vdW-DF-cx predicts that Pd(IO3)2 [Pbca] has an a-axis length of 5.730 angstrom, a b-axis lattice constant of 5.924 angstrom and a lattice parameter c of 15.093 angstrom. Measurements on Pd(IO3)2 (Pbca) find a = 5.839, b = 6.037, c = 15.071 Å (293 K, diffraction, on the paper's own axes).
DFT-HSE06 gives Ti3O5(OH)2 [C2/m] (on the r2SCAN+rVV10 structure) a theoretical lowest direct bandgap of 4.83 eV. Measurements on Ti3O5(OH)2 (layered trititanate, C2/m) find a band gap of 3.65 eV (nanostructure, UV-vis diffuse reflectance).